Computed values

Task: estimate the GFN1-xTB (tight binding) result for SnSi5 in P3m1, trigonal.
Answer: bulk modulus K 76 GPa

Q: What does EAM (force field) give for Co2NiAg in R3m, rhombohedral?
A: The bulk modulus K is 141 GPa.

Task: estimate the MACE-MPA-0 (machine-learned potential) result for Sc2PbHfO6 in Pmn21, orthorhombic.
Answer: bulk modulus K 151 GPa

When Ge (diamond, Fd-3m) is measured, the bulk modulus is 75 GPa (300 K).
Task: estimate the PBEsol result for 4H-germanium (started as P63/mmc).
Answer: bulk modulus K 65 GPa

Q: What does PET-OMat-S (machine-learned potential) give for Ta3Mn3Al2 in R3m, rhombohedral?
A: The bulk modulus K is 159 GPa.

Q: What does PET-OMat-S (machine-learned potential) give for Nb3Ir3SnGeSi2 in Pm?
A: The bulk modulus K is 171 GPa.

Task: estimate the PET-OMat-S (machine-learned potential) result for Ti4S5TeSe2 in Cm, monoclinic.
Answer: bulk modulus K 41 GPa

Task: estimate the PET-OMAD-S (machine-learned potential) result for BAl5N5P in P3m1, trigonal.
Answer: bulk modulus K 179 GPa

Task: estimate the GFN1-xTB (tight binding) result for InAsAl2P4 in P3m1, trigonal.
Answer: bulk modulus K 67 GPa

Q: What does PBEsol give for C15 NaPt2 in Fd-3m, cubic (at 2.5 GPa)?
A: The bulk modulus K is 152 GPa.

Q: What does PBEsol give for Rb2MgF4 in I4/mmm, tetragonal (on the lattice of K2MgF4)?
A: The bulk modulus K is 74 GPa.

Task: estimate the PBEsol result for Al3PAs2 in Imm2, orthorhombic.
Answer: bulk modulus K 77 GPa

In experiments on Si (Fd-3m), the bulk modulus is 99 GPa (diamond).
Task: estimate the Stillinger-Weber (force field) result for diamond cubic silicon.
Answer: bulk modulus K 101 GPa

When SnS (Pnma) is measured, the bulk modulus is 36.6 GPa (synchrotron powder XRD under pressure).
Task: estimate the PBEsol result for rock-salt tin monosulfide (remark: doubtful).
Answer: bulk modulus K 66 GPa

Q: What does r2SCAN+D3(BJ) give for LiHgP in F-43m, cubic?
A: The bulk modulus K is 62 GPa.

Task: estimate the PBEsol result for ReSTe in F-43m, cubic.
Answer: bulk modulus K 81 GPa

Q: What does SevenNet-0 (machine-learned potential) give for HfW2VN2 in P4mm?
A: The bulk modulus K is 297 GPa.

Task: estimate the PET-OMat-S (machine-learned potential) result for Mn2NiCu in R3m.
Answer: bulk modulus K 167 GPa

Q: What does MACE-MPA-0 (machine-learned potential) give for InAlO3 in Pm-3m, cubic?
A: The bulk modulus K is 146 GPa.

Task: estimate the PBEsol result for In3PAs2 in Imm2, orthorhombic.
Answer: bulk modulus K 59 GPa

Q: What does PET-OMat-S (machine-learned potential) give for RbOs2S6 in Fd-3m, cubic?
A: The bulk modulus K is 57 GPa.

Q: What does PBE give for LaPb3 in Pm-3m, cubic?
A: The bulk modulus K is 46 GPa.

When S (amorphous, glassy) is measured, the bulk modulus is 7.9 GPa (273 K).
Q: What does PBE give for sulfur in P3121, trigonal?
A: The bulk modulus K is 7 GPa.

Q: What does MACE-MPA-0 (machine-learned potential) give for ScCuOSe in Pmm2, orthorhombic?
A: The bulk modulus K is 83 GPa.

In experiments on WC (WC-type (Bh), P-6m2), the bulk modulus is 384 GPa (given as compressive modulus).
Q: What does r2SCAN give for beta-tungsten carbide?
A: The bulk modulus K is 383 GPa.

Task: estimate the PET-OMAD-S (machine-learned potential) result for Ag3Cu3Sn2 in Pm, monoclinic.
Answer: bulk modulus K 103 GPa

Q: What does SevenNet-l3i5 (machine-learned potential) give for HfMo4N5 in C2/m, monoclinic?
A: The bulk modulus K is 228 GPa.

In experiments on Fe (Im-3m), the bulk modulus is 168.3 GPa (bcc).
Q: What does CHGNet 0.3.0 (machine-learned potential) give for bcc iron?
A: The bulk modulus K is 109 GPa.

Task: estimate the PET-OMat-S (machine-learned potential) result for AlScInN3 in C2/c, monoclinic (C2 order with 71% unlike pairs).
Answer: bulk modulus K 197 GPa

Q: What does SevenNet-0 (machine-learned potential) give for TaNb2MoCo8 in P3m1, trigonal?
A: The bulk modulus K is 223 GPa.

Task: estimate the PET-OMat-S (machine-learned potential) result for C2Si in P3m1, trigonal.
Answer: bulk modulus K 245 GPa

Q: What does PET-OMAD-S (machine-learned potential) give for Sc4AlGaN6 in C2, monoclinic?
A: The bulk modulus K is 213 GPa.